C14 TiZn2 (P63/mmc): theory against experiment

Lattice constant c
- measured: 8.21 Å (MgZn2 type (C14), X-ray diffraction)
- calculated, r2SCAN: 8.103 Å
- calculated, PBE: 8.148 Å
- calculated, PBEsol: 8.021 Å

Lattice constant a
- measured: 5.074 Å (hexagonal)
- measured: 5.064 Å (MgZn2 type (C14), X-ray diffraction)
- calculated, r2SCAN: 5.023 Å
- calculated, PBEsol: 4.982 Å
- calculated, PBE: 5.07 Å

Volume
- measured: 15.19 Å³/atom (diffraction)
- calculated, r2SCAN: 14.76 Å³/atom
- calculated, revTPSS: 14.45 Å³/atom
- calculated, PBEsol: 14.4 Å³/atom
- calculated, LDA: 13.91 Å³/atom
- calculated, PET-OMAD-S (machine-learned potential): 14.35 Å³/atom
- calculated, BLYP: 15.34 Å³/atom
- calculated, MACE-MPA-0 (machine-learned potential): 15.13 Å³/atom
- calculated, PBE: 15.12 Å³/atom
- calculated, PET-OMat-S (machine-learned potential): 15.2 Å³/atom